Calculated properties

- Ca3NiMnO6 (R-3c), -3.6% biaxial strain in the (11-20) plane, other dimensions held: PBEsol (remark: not the ground state) largest single-site spin moment (m$_{max}$) 2.514 Bohr magnetons, median energy of optical transitions 5.922 eV, strain-induced change in total energy 34.34 meV per atom, direction-averaged in-plane stress σ$_{ip}$ (positive for tension) -14.39 GPa [experimental value: unstrained Ca3NiMnO6 (R-3c): ordered moment 2.2 μB (for Mn, neutron powder diffraction)]
- La$_4$Ni$_3$PtO$_{10}$ (No. 2): SevenNet-l3i5 (machine-learned potential) atomic volume 13.5 A^3/atom
- VSnO$_4$ (No. 109), AFM ↑↓↑↓: r²SCAN largest single-site spin moment (m$_{max}$) 0.962 Bohr magnetons, total energy difference ΔE relative to the FM-initialised state 9.990 meV per V atom
- InGa3BBi5 (R3m): MGGAC computed energy gap 0.00 eV
- InSe, free-standing 2D crystal: HSE06@PBE valence band maximum below the vacuum level 6.37 eV
- Fe$_3$Si$_2$ (No. 166): MACE-MPA-0 (machine-learned potential) (remark: without LO-TO splitting) top zone-centre optical mode 363 1/cm
- GaNbO4 (P1), P1 order with 62% unlike pairs: MACE-MPA-0 (machine-learned potential) energy relative to the C2/m ordering 67.89 meV per atom
- MoSe3 (Cmcm): r2SCAN+rVV10 formation energy per atom -0.08 eV/atom